Calculated properties

formula; symmetry; system; method; remark; E_vac − E_VBM [eV]; experimental value
BiSbTe3; R3m; two-dimensional crystal, 1 layer; PBE+D3; doubtful; 5.17; -
ordered Sb2Te0.25S2.75; -; two-dimensional crystal; HSE06@PBE; doubtful; 5.40; -
wurtzite CdTe; -; (10-10) surface, 8.1 Å film; AM05; -; 5.35; CdTe (F-43m): ionisation energy = 5.78 eV
ordered Al0.5Ga0.5P0.5As0.5; Pmc2_1; (0 1 0) surface, 20.4 Å film; PBEsol+D3; -; 5.17; -
ordered Ga0.8Al0.2Sb; Imm2; (1 0 0) surface, 8.7 Å film; LDA; -; 4.72; -
ordered Mg0.8Zn0.2O; -; (100) surface slab, about 13 Å thick ({211} on the underlying cubic axes), with Ca for the outermost Mg; PBE+D3(BJ); -; 2.95; -
chalcopyrite AgGaS2; -; (1 1 0) surface, 4.1 Å film; GGA-PBE; -; 6.33; -
ordered BiSbSe0.5Te2.5; -; two-dimensional crystal; LDA; -; 5.22; -
Ge2SSe; -; sheet; GGA-PBE; -; 4.83; -
1T-HfSe2; P-3m1; two-dimensional crystal, 4 layers; WC; -; 5.61; -
Si2CGe; R3m; (11-20) surface, 3.5 Å film; GGA-PBEsol; -; 5.06; -
ordered InSe0.5S0.5; P3m1; two-dimensional crystal, 2 layers; PBE+D3(BJ); doubtful; 6.02; -
K5Cl3Br2; C2/m; (100) surface, 13.3 Å film; r²SCAN; -; 6.58; -
LaTaN2O; Fmmm; (1 1 0) surface, 11.2 Å film; WC; -; 4.63; -
zinc-blende InN; -; (1 1 0) surface, 14.1 Å film; r²SCAN; -; 5.30; -
ordered PbS0.5Se0.5; R-3m; (11-20) surface, 8.5 Å film; GGA-PBEsol; -; 4.67; -
monoclinic Ga2O3; -; (1 0 0) surface, 17.9 Å film; GGA-PBEsol; -; 7.07; -
rutile-type SiO2; -; (0 0 1) surface, 5.4 Å film; PW91; -; 7.93; SiO2 (amorphous): ionisation energy = 9.4 eV
O1-NiO2; -; two-dimensional crystal, 2 layers; PBE+D3(BJ); -; 8.02; -
ordered Sn0.5Ge0.5Bi2Te4; C2/m; two-dimensional crystal, 2 layers; LDA; -; 5.15; -
Hf2ZrS6; P-31m; two-dimensional crystal, 1 layer; LDA; -; 6.51; -
Ta3N5; Cmcm; (001) surface, 10.3 Å film; GGA-PBE; -; 4.81; Ta3N5 (orthorhombic, Cmcm): ionisation energy = 6.2 eV (nanostructure, UPS)
rhombohedral SbI3; R-3; sheet, 1 layer; LDA; -; 6.30; -
Al5PAs3Sb; Cm; (010) surface, 8.1 Å film; HSE06@PBE; -; 5.71; -
AlSb; F-43m; (1 1 0) surface, 19.6 Å film; HSE06; -; 5.26; ionisation energy = 5.22 eV (single crystal, (110) face, 2e+17 carriers per cm³, 300 K, p-type, photoemission threshold)
1T-PtS2; -; two-dimensional crystal, 3 layers; LDA; -; 5.74; -
fluorite CaF2; -; (1 1 1) surface, 15.7 Å film; GGA-PBE; -; 8.06; CaF2 (Fm-3m): ionisation energy = 11.96 eV (printed as work function, Fermi energy plus half the gap)
TiO2; P3121; (10-11) surface, 7.8 Å film; LDA; -; 8.18; TiO2 (anatase, I41/amd): ionisation energy = 7.3 eV (valence band maximum relative to vacuum)
wolframite-type MnWO4; -; (0 0 1) surface, 5.0 Å film; r²SCAN; -; 6.22; -
CdInAlO4; R3m; (11-20) surface, 5.0 Å film; GGA-PBEsol; -; 5.69; -
SnSSe; P6_3mc; two-dimensional crystal, 2 layers; PBEsol+D3; doubtful; 6.27; -
rock-salt PbS; Fm-3m; (0 0 1) surface, 11.7 Å film; LDA; -; 4.60; PbS (Fm-3m): ionisation energy = 5 eV (photoemission threshold)